According to VASP (PBE, rigid bands), H–Si4–CH3 with a sheet electron concentration of 1.2×10¹³ cm⁻² has a Stark shift of the gap of -46 meV, a gate voltage of 1.79 V and a capacitance-equivalent thickness of 1.78 nm. According to r2SCAN, BaNd2O5Pd in P4/mbm has a volume of 15.0 Å³/atom. Experimentally, it has a volume of 14.88 Å³/atom (diffraction). According to r²SCAN+rVV10, the (101) surface of SiTa2 in I4/mcm has a work function of 4.06 eV. According to HSE06 momentum matrix elements and transition energies, the C point defect in the Al6Ga30N36 host has a radiative electron capture coefficient of 0.564 10⁻¹³ cm³/s. According to RPBE, TiNb5B6S6 in P31m (compare: mixture) has a volume in RPBE of 17.10 Å³ per atom and a formation energy in RPBE of -0.939 eV per atom. According to r2SCAN, Ge: germanium with 2 O and 1 Si added, structure aacc6d has an energy from the start of -0.03 eV. According to r2SCAN, Al3Pt in Pnma has an energy of formation of -0.70 eV/atom. At the r²SCAN+rVV10 level, Mg2PoTe in P3m1 shows a volume of 34.9 Å³/atom. According to r2SCAN, RuIrP in F-43m has a volume of 14.1 Å³/atom. According to HSE (33% exact exchange) defect energies in mass action, 10^17 cm⁻³ Be-doped GaP from growth at 850 °C and anion share 0.3 (remark: an upper limit) has a log10 of the compensating charge per cm³ of 12. At the PBE level, the (110) surface of WZr in Pm-3m shows a work function of 4.06 eV. According to r2SCAN, Al6HSc2 in Imm2 has a net moment of 0.00 μB/atom. At the r²SCAN+rVV10 level, AlCaHSn in P3m1 shows a computed band gap of 0.73 eV. At the r²SCAN+rVV10 level, half-Heusler BiPtYb shows an energy of formation of -0.97 eV/atom. At the r2SCAN level, AsPPd in P213 shows an energy of formation of -0.37 eV/atom. At the r2SCAN level, OSeZr in P213 shows a volume of 16.6 Å³/atom. At the r2SCAN level, MoB2P4 in P63/mmc shows an energy of formation of -0.45 eV/atom. At the r²SCAN+rVV10 level, CdO6PbTe in P-31c shows an energy of formation of -1.12 eV/atom. According to r2SCAN, RbBeBO3 in P-6 has a density of 3.06 g/cm³ and a cohesive energy of 5.78 eV/atom. According to PBE, Th2CN in R-3m has a volume of 18.4 Å³/atom. According to the learned potential PET-MAD (on structures that it relaxed and DFT didn't), Mg2O4Pt in Imma (ion: Mg, by: vacancy) has a migration barrier for Mg by vacancies, by a learned potential of 0.53 eV and a migration barrier for Mg by vacancies in all three directions, by a learned potential of 1.90 eV. According to optB86b-vdW, CdCuI3 in P3m1 has a net moment of 0.00 μB/atom. At the r²SCAN+rVV10 level, the (10-11) surface of CdI3Pb in P-31m (remark: perhaps lowered by a distortion) shows a surface energy of 0.12 J/m2. At the r2SCAN level, InNbS2 in P-6m2 shows a density of 5.41 g/cm³, an energy above competing phases of -25 meV/atom, a cohesive energy of 4.73 eV/atom and a states at Fermi level of 0.38 per eV per atom. According to VASP (PBE, half hole), the HO-Si(NH)-O-Si-NH2 dimer model with −1% imposed strain has a N 1s shift of -0.01 eV and a Si 2p shift of the left atom of 1.87 eV. At the PBEsol level, ⅓ CH3 + ⅓ H + ⅓ SH on Si(111) at +2% strain (remark: counted from the hydrogen-terminated face) shows an added surface stress of 0.0735 N/m. According to r²SCAN+rVV10, Ac2Bi2K2O in I4/mmm has a computed band gap of 0.00 eV. At the r²SCAN+rVV10 level, the (100) surface of KO3Pa in Pm-3m shows a surface energy of 1.18 J/m2. According to VASP (PBEsol, Makov-Payne), Se in Al32Ga16N48 at +2% strain has a (+/−) depth of -0.471 eV and an optical ionisation energy of 0.652 eV. According to r²SCAN+rVV10, the (112) surface of LaRh2Si2 in I4/mmm has a surface energy of 1.82 J/m2. According to r2SCAN, the (102) surface of SrAgSF in P4/nmm has an ionization energy of 4.19 eV. At the r2SCAN level, Rh2In2Sn in Immm shows a density of 9.59 g/cm³, an energy above competing phases of 30 meV/atom, a cohesive energy of 4.21 eV/atom and a states at Fermi level of 0.55 per eV per atom.